DFT results

At the r²SCAN-L level, Hg$_{5}$ZnSTe$_{5}$ (P3m1) (same cell size and shape as Cd$_{5}$ZnSTe$_{5}$) shows a theoretical VBM–CBM gap of 0.0 eV.
According to r2SCAN, Ta4As5 (I4/m) has a DOS within ~0.2 eV of E$_{F}$ of 0.473 states/eV per atom.
When unstrained SiO2 (P42/mnm) is measured, the optical gap is 8.75 eV (single crystal, 290 K, optical absorption threshold). According to DD-PBE0, SiO2 (P6322) (-3% uniaxial strain along [1-100]) (remark: doubtful: the cells may differ in a second way, such as a distortion that only some of them made, so their differences needn't come from the stated change) has a theoretical smallest valence-to-conduction band gap at the same k-point of 10.34 eV.
According to r2SCAN, TaNbMo$_{8}$ (P4/m) (-1% biaxial strain parallel to (100)) has a volume of 16 Å^3/atom.
At the HSE06 level, Y3Sc2SiTe5 (C2/m) (+1.6% biaxial strain in the (010) plane) shows a DOS within ~0.4 eV of E$_{F}$ of 0.267 states/eV per atom, a total energy per atom referenced to zero strain of 6.033 meV per atom and an average in-plane stress (σ$_{xx}$ + σ$_{yy}$)/2 (tensile > 0) of 1.960 GPa.
At the HISS level, Sc$_{4}$Sb$_{2}$PSe (P4/mmm) (same cell size and shape as Sc$_{4}$As$_{2}$PSe) shows a stiffness matrix element C33 of 315.6 GPa, a stiffness matrix element C44 of 45.62 GPa, a ν$_{VRH}$ of 0.271, an aggregate compressional wave velocity V$_{P}$ of 6.397 km/s, a transverse wave speed c$_{T}$ in a polycrystalline solid of 3.585 km/s and a θ$_{D}$ from elastic constants of 439.2 K.
According to PET-OMat-S (machine-learned potential), PdCuIn$_{2}$ (P$\bar{6}$m2) has a lowest Γ-point phonon frequency excluding acoustic modes (imaginary reported as negative) of 78.11 cm^-1.
At the SevenNet-l3i5 (machine-learned potential) level, Cu$_{2}$AlInO$_{4}$ (R$\bar{3}$m) (remark: without LO-TO splitting) shows a maximum zone-center phonon frequency (no LO-TO splitting) of 738 cm^-1.
Measurements on unstrained Pd3Sn (Pm-3m) find a volume of 15.71 Å³/atom (diffraction). According to LDA, L12 Pd3Sn (Pm-3m) (-1.5% biaxial strain in the (111) plane) has a volume of 15 Å^3/atom.
According to MACE-MPA-0 (machine-learned potential), Zn$_{7}$S$_{2}$Te$_{5}$ (R3m) has a stiffness matrix element C44 of 17.99 GPa, a ν$_{VRH}$ of 0.305, an aggregate compressional wave velocity V$_{P}$ of 3.804 km/s, a transverse wave speed c$_{T}$ in a polycrystalline solid of 2.014 km/s and a θ$_{D}$ from elastic constants of 223.3 K.
At the PET-OMat-S (machine-learned potential) level, MnV$_{2}$S$_{6}$ (C2/m) (remark: doubtful: it includes the strain energy of another functional's geometry) shows a ΔE$_{f}$ of -0.7 eV/atom.
According to HSE06, RbKMgSnTe$_{4}$ (P4$_{2}$22) has a theoretical VBM–CBM gap of 1.1 eV.
At the AM05 level, CaGa$_{2}$GeO$_{6}$ (R$\bar{3}$) shows a volume of 12 Å^3/atom.
At the PET-OMat-S (machine-learned potential) level, Ru$_{2}$PdNi$_{3}$GeSi$_{2}$ (Amm2) (67% unlike-species pairs, Amm2 ordering) shows a volume of 13 Å^3/atom.
Experiment gives unstrained CrSi (P213) a volume of 12.33 Å³/atom (diffraction). At the PBEsol level, chromium monosilicide (P2$_{1}$/c) (-1% axial strain in the [100] direction) shows a volume of 12 Å^3/atom.
At the r2SCAN level, WV3O8 (Cmmm) (+2% biaxial strain in the (001) plane, other dimensions held) shows a magnetization M of 0.4 μ_B/atom.
According to PBEsol, UPt$_{2}$Sn (P6$_{3}$/mmc) (+1.6% biaxial strain parallel to (0001)) has a relative change in the (0001) interplanar spacing of -2.387 %.
At the r2SCAN level, La$_{6}$Mn$_{2}$InGaS$_{14}$ (P3) (AFM stacking of FM (0001) layers) shows a magnetization M of 0.0 μ_B/atom.
At the r2SCAN level, RhAg$_{3}$Cu$_{4}$ (P2/m) shows a volume of 14 Å^3/atom.
According to PET-OMat-S (machine-learned potential), TiPdSi$_{2}$ (Pmmm) has a ΔE$_{f}$ of -0.5 eV/atom.
At the rVV10 level, C5H6N2O5 (P-1) shows a maximum first-shell bond length around nitrogen of 1.044 Å.
According to r2SCAN, CaCu$_{3}$PdZn$_{2}$ (Fmm2) (+0.8% biaxial strain parallel to (001)) has an a of 5.043 Å, a length of lattice vector b of 9.352 Å, a unit-cell edge length c of 9.058 Å, a ρ of 7.275 g cm⁻³, a mean NN distance of 2.541 Å and a smallest first-neighbour distance of palladium of 2.556 Å.
At the DD-PBE0 level, carbon dioxide (Cmce) (at a pressure of 0.5 GPa) shows a theoretical smallest valence-to-conduction band gap at the same k-point of 12.43 eV.
According to r2SCAN, LuMn$_{6}$Se$_{8}$ (Fm$\bar{3}$m) (uniaxial strain ∥ [111]: +2%, transverse dimensions constant) (remark: not the ground state) has a DOS within ~0.4 eV of E$_{F}$ of 0.211 states/eV per atom, a DOS spin polarization near E$_{F}$ of 54.23 %, a maximum local spin moment of 4.494 μ_B, a total energy per atom referenced to zero strain of 2.037 meV per atom and a uniaxial stress (tension positive) of 1.059 GPa.